Calculated properties

Q: What does r2SCAN give for ErAgTe2 (space group P-421m)?
A: The average volume per atom is 29.6 Å³/atom.

Task: estimate the HSE06 result for potassium tin hydride (KSnH) (space group #11).
Answer: average volume per atom 28.0 Å³/atom

Q: What does PET-OMat-S (machine-learned potential) give for strontium iron oxide (Sr2FeO3) (space group #71)?
A: The average volume per atom is 15.4 Å³/atom.

Task: estimate the PBEsol result for Zr6GeBi2 (space group #189).
Answer: average volume per atom 22.0 Å³/atom

Q: What does EAM (force field) give for Co2Pd2Ni5 intermetallic (space group #12)?
A: The average volume per atom is 11.9 Å³/atom.

Task: estimate the PBEsol result for Au6Ag2In intermetallic (space group #12).
Answer: average volume per atom 17.3 Å³/atom

Q: What does optPBE-vdW give for strontium lead tin oxide (Sr2PbSnO) (space group #123)?
A: The average volume per atom is 27.1 Å³/atom.

Task: estimate the PET-OMAD-S (machine-learned potential) result for Al2Ga4P5As (space group #1).
Answer: average volume per atom 20.6 Å³/atom

Task: estimate the r2SCAN+D3(BJ) result for RhAuGa3 intermetallic (space group #12).
Answer: average volume per atom 16.5 Å³/atom

Task: estimate the r2SCAN+SOC result for magnesium zirconium nitride (MgZrN2) (space group #141).
Answer: average volume per atom 11.4 Å³/atom

When InBi (P4/nmm) is measured, the volume is 29.88 Å³/atom (diffraction).
Task: estimate the PBEsol result for InBi (space group P2/m).
Answer: average volume per atom 28.5 Å³/atom

Task: estimate the SevenNet-l3i5 (machine-learned potential) result for Cd2Si2SbAs3 (space group #5).
Answer: average volume per atom 26.3 Å³/atom

Task: estimate the GAM result for TaMoRhCo intermetallic (space group #69).
Answer: average volume per atom 14.5 Å³/atom

Task: estimate the PBEsol result for CSi4 (space group #44).
Answer: average volume per atom 15.5 Å³/atom

When UPt3 (P63/mmc) is measured, the volume is 17.62 Å³/atom (diffraction).
Q: What does r2SCAN give for UPt3 intermetallic (space group #194) (remark: doubtful)?
A: The average volume per atom is 17.8 Å³/atom.

Task: estimate the PBEsol result for Ca2AlGa7 intermetallic (space group #21).
Answer: average volume per atom 19.6 Å³/atom

Task: estimate the MACE-MPA-0 (machine-learned potential) result for Cr3Rh4 intermetallic (space group #12).
Answer: average volume per atom 13.4 Å³/atom

Q: What does PBEsol give for vanadium chromium iridium silicide (VCrIrSi) (space group #216)?
A: The average volume per atom is 12.4 Å³/atom.

Task: estimate the HSE06 result for Ru2InPb3 intermetallic (space group #69).
Answer: average volume per atom 22.9 Å³/atom

As measured, Cu2FeSnS4 (P-42m) has a volume of 19.84 Å³/atom (diffraction).
Task: estimate the r2SCAN result for copper iron tin sulfide (space group #111).
Answer: average volume per atom 19.7 Å³/atom

Task: estimate the PBEsol result for rubidium mercury bromide (RbHgBr3) (space group #12).
Answer: average volume per atom 36.1 Å³/atom

Task: estimate the r2SCAN result for Pt4In intermetallic (space group #74).
Answer: average volume per atom 16.3 Å³/atom

Task: estimate the r2SCAN result for Fe2Co3Ir7 intermetallic (space group #65).
Answer: average volume per atom 13.2 Å³/atom

Task: estimate the LDA result for Ga3PAs2 (space group #12).
Answer: average volume per atom 17.6 Å³/atom